DFT results

rhodochrosite (manganese carbonate) (space group R-3c) / r2SCAN+rVV10 / bulk modulus B0: 115 GPa [measured: bulk modulus 108 GPa (compression equation of state)]
double perovskite barium magnesium tungstate (space group Fm-3m), r2SCAN-optimized structure / QSGW with the vertex / calculated Eg: 5.44 eV
C15 ZrCo₂ (space group Fd-3m) / B3LYP / mean atomic volume: 15.5 Å3/atom [measured: volume 13.89 Å³/atom (diffraction)]
RbAg2SbS4 (space group P3221) / HSE06+D3 / mean atomic volume: 25.6 Å3/atom [measured: volume 26.49 Å³/atom (diffraction)]
corundum-type Mg4Ta2O9 (space group P-3c1), on the r2SCAN structure / QSGW with the vertex / calculated min. direct gap: 7.86 eV
trirutile nickel tantalate / revTPSS / formation energy: -2.34 eV per atom
Heusler Ni₂MnSn / HSEsol / lattice constant a: 5.989 angstrom [measured: a = 6.048 Å (L2_1 (Heusler))]
Ru₂Si₃ (ruthenium sesquisilicide) (space group Pbcn) / AM05 / mean atomic volume: 13.5 Å3/atom [measured: volume 13.45 Å³/atom (diffraction)]
wurtzite CdS (space group P63mc), on the r2SCAN+rVV10 structure / G0W0 from r2SCAN, plus r2SCAN's shift by spin-orbit coupling / calculated min. direct gap: 2.47 eV [measured: band gap 2.4 eV (295 K)]
K₂CuNbS₄ (space group Fddd) / r2SCAN+D3 / mean atomic volume: 25.5 Å3/atom [measured: volume 26.50 Å³/atom (diffraction)]
xenotime holmium phosphate / SCAN, Reuss's bound, as under hydrostatic pressure / bulk modulus B0: 146 GPa [measured: bulk modulus 152 GPa (zircon, single crystal, 300 K, high-pressure single-crystal XRD)]
calciotantite (CaTa₄O₁₁) / B3LYP / ε_inf: 4.44